Within PBE, Zn2SeTe [P3m1] (+1.5% [11-20]/[1-100] shear strain) (remark: without LO-TO splitting) is found to have a highest zone-center phonon of 197 cm-1.

Within MACE-MPA-0 (machine-learned potential), RbK2Mn2F7 [I4/mmm] ((001) in-plane biaxial strain of +0.5%) (remark: not the ground state; without LO-TO splitting) is found to have a highest zone-center phonon of 368 cm-1.

A sheet of WMoTe4 (+1.6% in-plane biaxial strain) was studied in PBE (remark: without LO-TO splitting), where its highest zone-center phonon equals 274 cm-1.

SiSn [Pmma] ((001) in-plane biaxial strain of +1.5%) was studied in PET-MAD-S 1.6 (machine-learned potential) (remark: without LO-TO splitting), where its highest zone-center phonon equals 412 cm-1.

θ-TaN [P-6m2] (-1.5% biaxial strain in the (0001) plane) was studied in PBE (remark: without LO-TO splitting), where its highest zone-center phonon equals 545 cm-1.

Within r2SCAN, Na3As [Fm-3m] (remark: without LO-TO splitting) is found to have a highest zone-center phonon of 184 cm-1.

Experiment gives GaN (P63mc) a highest zone-centre phonon of 692 cm⁻¹ (300 K, inelastic x-ray scattering). Within PBEsol, wurtzite GaN (remark: without LO-TO splitting) is found to have a highest zone-center phonon of 679 cm-1.

Within WC, a sheet of ZrS2 (remark: without LO-TO splitting) is found to have a highest zone-center phonon of 344 cm-1.

When ZnGeN2 (Pna21) is measured, the highest zone-centre phonon is 785.9 cm⁻¹ (single crystal, polarized micro-Raman). ZnGeN2 [R3m] was studied in PET-OMat-S (machine-learned potential) (remark: without LO-TO splitting), where its highest zone-center phonon equals 734 cm-1.

In2SeS [P-6m2] was studied in PBE+D3 (remark: without LO-TO splitting), where its highest zone-center phonon equals 270 cm-1.

Within PBEsol, TaMn2 Laves phase ((0001) biaxial strain, ε∥ = +1.6%, ε⊥ = 0) (remark: without LO-TO splitting) is found to have a highest zone-center phonon of 292 cm-1.

Hg6SSe5 [P3m1] was studied in Stillinger-Weber (force field) (remark: without LO-TO splitting), where its highest zone-center phonon equals 334 cm-1.

Within MACE-MPA-0 (machine-learned potential), Fe2CoMn [P4/mmm] (remark: without LO-TO splitting) is found to have a highest zone-center phonon of 221 cm-1.

PbClBr [P4/nmm] was studied in LDA (remark: without LO-TO splitting), where its highest zone-center phonon equals 175 cm-1.

Within PET-OMAD-S (machine-learned potential), SnGe3 [P-3m1] ((0001) in-plane biaxial strain of +4.5%) (remark: without LO-TO splitting) is found to have a highest zone-center phonon of 251 cm-1.

MgZn5Te6 [R3] was studied in MACE-MPA-0 (machine-learned potential) (remark: without LO-TO splitting), where its highest zone-center phonon equals 239 cm-1.

Within PET-OMat-S (machine-learned potential), NiAuSi4 [P4/mmm] (remark: without LO-TO splitting) is found to have a highest zone-center phonon of 326 cm-1.

Within PET-MAD-S 1.6 (machine-learned potential), InAl2AsBi2 [Cm] (fixed InAl2AsSb2 cell) (remark: without LO-TO splitting) is found to have a highest zone-center phonon of 357 cm-1.

As measured, Si0.5Ge0.5 (diamond-type random alloy, Fd-3m) has a highest zone-centre phonon of 490 cm⁻¹ (film, 300 K, Raman scattering). SiGe [P3m1] (uniaxial strain ∥ [0001]: +2%) was studied in PBEsol (remark: without LO-TO splitting), where its highest zone-center phonon equals 472 cm-1.

Fe2CoNi [Cmmm] was studied in MACE-MPA-0 (machine-learned potential) (remark: without LO-TO splitting), where its highest zone-center phonon equals 249 cm-1.

Cd2SSe [P-4m2] ((001) in-plane biaxial strain of -1.5%) was studied in vdW-DF-cx (remark: without LO-TO splitting), where its highest zone-center phonon equals 257 cm-1.

Within PET-OMat-S+D3(BJ) (machine-learned potential), a sheet of WTe2 (remark: without LO-TO splitting) is found to have a highest zone-center phonon of 247 cm-1.

Within PET-OMat-S (machine-learned potential), YLuAl2O6 [I-42m] (remark: without LO-TO splitting) is found to have a highest zone-center phonon of 782 cm-1.

WSO6 [P4/mmm] was studied in PBE (remark: without LO-TO splitting), where its highest zone-center phonon equals 795 cm-1.